DFT results

Q: What does r2SCAN give for AuRhS2 [R-3m]?
A: The high-frequency dielectric constant is 12.4, the ionic contribution to the dielectric constant is 0.38, the refraction index is 3.52, the birefringence is 0.217, the sub-bandgap reflectance is 0.311 and the optical polarizability is 14.3 Å³ per formula unit.

Q: What does HSE06+SOC give for rhombohedral CdIn₄P₄Se [R3m, #160]?
A: The undoped thermopower S at 900 K with relaxation time inversely proportional to the DOS is -683 μV/K.

Q: What does r2SCAN give for monoclinic HfO2 [P21/c]?
A: The effective longitudinal optical phonon frequency is 80 meV.

Q: What does r2SCAN give for tetragonal H₇Na₃Ru [P4₂/mnm, #136]?
A: The vib. free energy (50 K) is 137 meV/atom, the vib. free energy (100 K) is 135 meV/atom, the vib. free energy (200 K) is 127 meV/atom, the vib. free energy (298 K) is 113 meV/atom, the vib. free energy (600 K) is 45 meV/atom and the vib. free energy (1000 K) is -89 meV/atom.

Q: What does r²SCAN and HSE06 give for double perovskite La₂LiO₆Os?
A: The wavenumber of the most intense infrared band is 359 cm⁻¹, the intensity of the strongest IR band is 1032 km/mol, the total infrared intensity is 9404 km/mol and the wavenumber of the highest-lying longitudinal polar phonon is 684 cm⁻¹.

Experiment gives SmPO4 (P21/c) a thermal conductivity of 2.87 W/(m K) (polycrystal, 298 K, from thermal diffusivity) and a thermal conductivity of 3.9 W/(m K) (polycrystal, 323 K).
Task: estimate the r2SCAN result for SmPO4 [P21/c] (at 300 K).
Answer: κph ∥ a 4.0 W m⁻¹ K⁻¹, lattice contribution to the b-axis thermal conductivity 3.5 W m⁻¹ K⁻¹ and κph ∥ c 3.6 W m⁻¹ K⁻¹

Task: estimate the r²SCAN+rVV10 result for monoclinic BaN [C2/m, #12] (remark: without LO-TO splitting).
Answer: highest optical phonon frequency at Γ 1493 cm⁻¹

Q: What does r²SCAN+rVV10 give for monoclinic FeKSe₂ [C2/c, #15] (for T = 300 K)?
A: The median free path ℓ of the phonons that carry heat is 7.8 nm, the median group velocity of heat-carrying phonons is 1.6 km/s and the median phonon scattering time for heat-carrying modes is 4.3 ps.

Task: estimate the r2SCAN result for hexagonal BeNa₆S₄ [P6₃mc, #186] (for T = 300 K).
Answer: κph ∥ a 2.0 W m⁻¹ K⁻¹, lattice contribution to the b-axis thermal conductivity 2.0 W m⁻¹ K⁻¹ and κph ∥ c 2.1 W m⁻¹ K⁻¹

Task: estimate the r2SCAN result for triclinic ordered Ba₁.₅Sr₀.₅CaWO₆ [P1, #1] (for T = 300 K).
Answer: frequency ω at which the normalized cumulative κL of 100 nm grains reaches 50% 66 cm⁻¹ and frequency ω at which the normalized cumulative κL of 100 nm grains reaches 90% 373 cm⁻¹

In experiments on K2MnS2 (Ibam), the volume is 27.06 Å³/atom (diffraction).
Task: estimate the r²SCAN+rVV10 result for orthorhombic K₂MnS₂ [Ibam, #72].
Answer: mean atomic volume 26.1 Å³/atom

Task: estimate the r2SCAN result for stannite Cu₂MnS₄Sn [I-42m, #121] (for T = 300 K).
Answer: cubic-to-harmonic force ratio in percent at classical thermal displacements 22, 100 × τ_4ph⁻¹/τ_total⁻¹ for heat-carrying modes 23 and percentage of lattice thermal conductivity from wave-like tunnelling 2

Q: What does r²SCAN+U give for rhombohedral CrGa₂O₆V [R3, #146] (for T = 600 K)?
A: The lattice thermal conductivity is 4.6 W m⁻¹ K⁻¹, the isotope-pure lattice thermal conductivity (LTC) is 4.6 W m⁻¹ K⁻¹, the κL at 100 nm grain size is 3.7 W m⁻¹ K⁻¹, the phonon thermal diffusivity is 1.2 mm²/s, the CV is 3.86 MJ/(m³ K) and the heat-capacity-weighted anharmonic phonon linewidth as a percentage of frequency is 4.2.

Task: estimate the r2SCAN result for trigonal AsNbO₆Sr [P312, #149].
Answer: largest component of the Pockels tensor 5.01 pm/V, largest EO figure of merit n³r 42.8 pm/V and maximum electro-optic figure of merit n³r/ε (ε along the field) 2.58 pm/V

Task: estimate the PBEsol+SOC result for MgCu4Sn [F-43m].
Answer: plasma frequency 4.3 eV, vF,rms 0.81 ×10⁶ m/s, total DOS at the Fermi level (both spins) 0.15 per eV per atom, electron-phonon coupling parameter λep 0.14, transport EPC parameter 0.15 and energy below which phonons contribute 50% of the transport coupling constant λtr 12 meV

Q: What does r²SCAN+rVV10 give for Sr6SeS5 [C2/m]?
A: The E_above_hull is 4 meV/atom, the atomisation energy per atom is 4.95 eV/atom and the ρ is 3.82 g/cc.